Simulation summary

Y3AsTe2 (P-3m1) (-0.75% biaxial strain in the (0001) plane) was studied in HSE, where its lowest zone-center optical phonon frequency (negative if imaginary) equals 83.70 cm-1.
Within HSE, wolframite TaInO$_{4}$ (P2/c) is found to have a theoretical lowest direct band-gap energy E$_{dir}$ of 5.452 eV.
Within GGA-PBEsol, Cu$_{3}$BaO$_{4}$ (Cmmm) (+4.5% strain along [001], no Poisson relaxation) (remark: doubtful: two programs disagree under PBEsol) is found to have a net magnetization of 0.05 Bohr magnetons per atom.
AlTlS$_{2}$ (I-4m2) (fixed KAlS$_{2}$ cell) was studied in GGA-PBEsol, where its theoretical lowest direct band-gap energy E$_{dir}$ equals 2.080 eV.
Bi$_{3}$GaAl$_{2}$Rb$_{3}$H$_{3}$ (R3) was studied in r²SCAN, where its lowest zone-center optical phonon frequency (negative if imaginary) equals 46.76 cm-1.
SnS2 (Fd-3m) (-2.4% uniaxial strain along [001]) was studied in GGA-PBEsol, where its theoretical bandgap energy equals 0.93 eV. In experiments on unstrained SnS2 (CdI2 type, berndtite, P-3m1), the band gap is 2.2 eV.
IrNaCs$_{2}$Cl$_{6}$ (Fm-3m) was studied in PET-OMAD-S (machine-learned potential), where its atomic volume equals 26.5 Å^3/atom.
Cd$_{3}$Sb$_{2}$ (P-3m1) was studied in PET-MAD-S 1.6 (machine-learned potential), where its atomic volume equals 27.4 Å^3/atom.
Within GGA-PBEsol, 15R-SiC (R3m) (at 5 GPa) is found to have an atomic volume of 10.1 Å^3/atom. Measurements on SiC (P3m1) at ambient pressure find a volume of 10.35 Å³/atom (diffraction).
Within r²SCAN, TiW$_{2}$Nb$_{2}$Ta (Cmmm) is found to have a calculated density of 12.69 g/cm3, an average nearest-neighbor distance of 2.783 angstrom, a unit-cell edge length a of 3.215 angstrom, a b-axis lattice constant of 4.600 angstrom, a unit cell dimension c of 13.84 angstrom and an average of the 8 shortest interatomic distances from the Ti site of 2.842 angstrom.
Ti2CoRuPt2Al2 (C222) was studied in PET-OMat-S (machine-learned potential) (remark: doubtful: it relaxed to a cell whose proportions differ from the given one's by over 8%), where its Hill shear modulus equals 73.02 GPa, its Hill-averaged Young's modulus equals 194.0 GPa, its ω$_{max}$(Γ) of the simulation cell equals 370.1 cm-1, its mixing energy relative to TiCoPtAl and TiRuPtAl in the I-4m2 structure equals 4.321 meV atom⁻¹, its Poisson's ratio (Hill) equals 0.328 and its polycrystalline longitudinal sound velocity equals 5.300 km/s.
KHS (P2$_{1}$/m) was studied in DFT-LDA, where its theoretical lowest direct band-gap energy E$_{dir}$ equals 2.807 eV.
Within r²SCAN+D3(BJ)-ATM, AgAlS2 (R-3m) is found to have a formation energy per atom of -0.91 eV atom⁻¹.
ordered In$_{0.75}$Ga$_{0.25}$P$_{0.5}$Sb$_{0.5}$ (Pmm2) was studied in optPBE-vdW, where its atomic volume equals 30.0 Å^3/atom.
Within r²SCAN, Pd$_{3}$TaTi$_{2}$Ge$_{3}$ (Amm2) is found to have a formation energy per atom of -0.60 eV atom⁻¹.
PtSnS$_{2}$Se$_{2}$ (C2/m) (-1.6% [001] uniaxial strain) was studied in HSE06+D3(BJ), where its theoretical lowest direct band-gap energy E$_{dir}$ equals 1.775 eV, its strain energy equals 2.441 meV atom⁻¹ and its axial stress under uniaxial loading (tensile positive) equals -2.224 GPa.
Within PBEsol+DMFT, Ga$_{3}$Ir$_{2}$Ti$_{3}$ (P-62m) is found to have a largest paramagnetic-state d-shell local moment at long times of 0.070 μ_B, a maximum instantaneous local moment of a d shell of 1.576 μ_B and a mass enhancement factor of 1.111.
ordered Mg$_{0.5}$Zn$_{0.5}$NaF$_{3}$ (Fm-3m) was studied in HSE, where its lowest zone-center optical phonon frequency (negative if imaginary) equals -131.5 cm-1.
Within r²SCAN+rVV10, Al$_{2}$Ni$_{4}$TiSc (P4/mmm) is found to have an average DOS within approximately ±0.2 eV of the Fermi level of 0.622 states/eV per atom.
Ga$_{2}$MgCa (Fm-3m) was studied in SevenNet-l3i5 (machine-learned potential), where its bulk modulus B$_{0}$ equals 51 GPa.
Within r²SCAN+rVV10, Ni$_{2}$AgAu$_{3}$ (P4/mmm) is found to have an atomic volume of 14.9 Å^3/atom.
Within r²SCAN+rVV10, MoS$_{3}$ (P4/ncc) (remark: doubtful: it includes the strain energy of another functional's geometry) is found to have a formation energy per atom of -0.50 eV atom⁻¹. Experimentally, MoS3 (phase not stated) has a formation enthalpy of -61 kcal/mol (298 K).
Within DFT-LDA, Y$_{2}$BaO$_{2}$ (I4/mmm) is found to have an atomic volume of 26.9 Å^3/atom.
B19 AuTi martensite ((001) biaxial strain, ε$_{∥}$ = +1.5%, ε$_{⊥}$ = 0) was studied in r²SCAN, where its net magnetization equals 0.60 Bohr magnetons per atom.